Computed values

K2BaMgP2O8 (space group P-3m1) was studied in HSE06@PBE, where its calculated direct gap Eg,dir equals 7.505 eV.
Ca4O9V2 (space group P63/m) was studied in PBE+U, where its enthalpy of formation equals -3.02 eV/atom.
Within r2SCAN meta-GGA, AlB2-type CaGa2 is found to have a calculated bandgap energy of 0.00 eV.
Ag3Li2 (space group I4/mmm) (+1.6% biaxial strain in the (001) plane) was studied in r2SCAN meta-GGA (remark: doubtful: the k-mesh, or the interpolation on it, may be too coarse), where its N(E) within ~0.2 eV of EF equals 0.266 states/eV per atom.
As measured, unstrained CSi (6-layer polytype, P63mc) has a volume of 10.36 Å³/atom (diffraction). Within DFT (PBEsol), 6H-CSi (+1.2% biaxial strain in the (11-20) plane) is found to have a V/N of 10.6 Å^3/atom.
Experiment gives Se (P3121) a bulk modulus of 9.1 GPa (hexagonal, 298 K). Se (space group P3121) was studied in PBE+D3, where its incompressibility equals 22 GPa.
SnAs2S2Te2 (space group I-4m2) (on the lattice of SnSb2S2Te2) was studied in DFT (PBE), where its N(E) within ~0.2 eV of EF equals 0.629 states/eV per atom.
Within DFT (PBE), a sheet of BiInSTe2 is found to have an average in-plane Young's modulus of the sheet of 38.01 N/m.
Ba2O6TiZr (space group P4mm) was studied in DFT (PBE), where its V/N equals 14.2 Å^3/atom.
Within DFT (PBE), HfO8Si2Zr (space group I-4m2) is found to have a V/N of 11.0 Å^3/atom.
As5In8P3 (space group Pm) (Pm order with 33% unlike pairs) was studied in MACE-MPA-0 (machine-learned potential), where its energy per atom referenced to the Pm-ordered phase with 46% unlike pairs equals 0.459 meV/atom.
As measured, unstrained InN (wurtzite, P63mc) has a Debye temperature of 660 K (calorimetric, calorimetry). Within DFT-LDA, B1 InN (on the lattice of ScN) is found to have a Voigt-Reuss-Hill Poisson ratio ν_VRH of 0.297, a polycrystalline longitudinal sound velocity of 7.457 km s⁻¹, a S-wave velocity of the polycrystalline material of 4.004 km s⁻¹ and a ΘD (elastic) of 600.4 K.